r2SCAN run on Ag2Au2SnPbO4 [C2] (remark: without LO-TO splitting) finished: highest-frequency Γ mode without LO–TO splitting = 553 cm⁻¹
rVV10 run on HfTi4S4Se6 [P3m1], uniaxially strained by -2.4% along [1-100] (remark: without LO-TO splitting) finished: highest-frequency Γ mode without LO–TO splitting = 346 cm⁻¹
HSEsol+SOC run on MgHgBeS3 [Imm2], -3% (001) biaxial strain (remark: without LO-TO splitting) finished: highest-frequency Γ mode without LO–TO splitting = 575 cm⁻¹
HSE06 run on ZrPd2 [I4/mmm] (remark: without LO-TO splitting) finished: highest-frequency Γ mode without LO–TO splitting = 184 cm⁻¹
r2SCAN run on MgAg2SnTe4 [I-4], uniaxially strained by -1.2% along [100] (remark: without LO-TO splitting) finished: highest-frequency Γ mode without LO–TO splitting = 248 cm⁻¹
r2SCAN run on Ga4PAsSb2 [Pmm2], +1.5% [010] uniaxial strain, lateral dimensions fixed (remark: without LO-TO splitting) finished: highest-frequency Γ mode without LO–TO splitting = 322 cm⁻¹
r2SCAN run on WMoTaC3 [P-6], same cell size and shape as WMoCrC3 (remark: without LO-TO splitting) finished: highest-frequency Γ mode without LO–TO splitting = 748 cm⁻¹
B3LYP run on NiAs-type BaO [P63/mmc] (remark: without LO-TO splitting) finished: highest-frequency Γ mode without LO–TO splitting = 426 cm⁻¹; vs experiment: BaO (Fm-3m): highest zone-centre phonon 146 cm⁻¹ (infrared TO mode)
PBEsol run on Ru3LiSi2 [P4/mmm] (remark: without LO-TO splitting) finished: highest-frequency Γ mode without LO–TO splitting = 489 cm⁻¹
PET-OMat-S (machine-learned potential) run on Mn2CoGe [F-43m], -3% (001) biaxial strain (remark: without LO-TO splitting) finished: highest-frequency Γ mode without LO–TO splitting = 273 cm⁻¹
r2SCAN run on K2NaSbO4 [I-4] (remark: without LO-TO splitting) finished: highest-frequency Γ mode without LO–TO splitting = 721 cm⁻¹
r2SCAN run on lithium hydrosulfide [Ama2], same cell size and shape as LiHSe (remark: without LO-TO splitting) finished: highest-frequency Γ mode without LO–TO splitting = 2661 cm⁻¹